Calculated properties

| compound | symmetry | system | functional | remark | result | measured |
|---|---|---|---|---|---|---|
| In1 Pd3 | Pmmn, No. 59 | - | r²SCAN+rVV10 | - | formation energy -0.51 eV/atom | In1 Pd3 (I4/mmm): formation enthalpy -212.6 kJ/mol (powder, 320 K, liquid-tin solution calorimetry) |
| Cu3Au-type TiIr$_{3}$ | - | under an applied pressure of 20 GPa | DFT-PBEsol | - | calculated band gap 0.00 eV | - |
| Bi2 K1 Rb1 Sr2 | P4mm, No. 99 | - | SG4 | - | calculated band gap 0.61 eV | - |
| Ti3 W5 | Pm, No. 6 | - | PBEsol+SOC | - | density of states within about 0.2 eV of the Fermi level 0.969 states/eV per atom | - |
| As1 Ga4 N2 P1 | I-42m, No. 121 | - | SevenNet-l3i5 (machine-learned potential) | - | formation energy -0.13 eV/atom | - |
| Al1 As5 Ga2 Sc2 | I-4m2, No. 119 | - | DFT-HSE06 | - | mean electron effective mass 0.20 m_e | - |
| Re1 Rh1 Zr2 | P4/mmm, No. 123 | - | DFT-HSE06 | - | lowest optical phonon at the zone centre (negative if imaginary) 122.5 cm⁻¹ | - |
| RbKCd2As2 | C2/m | - | DFT-PBEsol | - | lattice constant a 7.797 Å; lattice constant b 4.527 Å; lattice constant c 10.33 Å; density 4.547 g/cm³; mean distance to the nearest neighbour 2.954 Å; mean distance from Rb to its 12 nearest neighbours 3.735 Å | - |
| AuCu3 | R-3m | - | MS-B86bl | - | density of states within about 0.4 eV of the Fermi level 0.267 states/eV per atom | - |
| Cu3 Ge1 In2 | P6/mmm, No. 191 | constrained to the Ni$_{3}$In$_{2}$Ge lattice | DFT-HSE06 | - | lowest optical phonon at the zone centre (negative if imaginary) 54.92 cm⁻¹ | - |
| Ag3TaSe2Te2 | Cmm2 | - | DFT-r2SCAN | - | hole mass (harmonic mean over directions) 0.518 m_e; shear modulus (Hill average) 10.31 GPa; Young's modulus (Hill average) 26.64 GPa; Poisson's ratio (Hill average) 0.291; longitudinal speed of sound in a polycrystal 2.413 km/s | - |
| Ag2 Mg1 Sn1 Te4 | I-4, No. 82 | uniaxial strain ∥ [100]: -1.2% | DFT-r2SCAN | without LO-TO splitting | highest zone-center phonon frequency 248 cm-1 | - |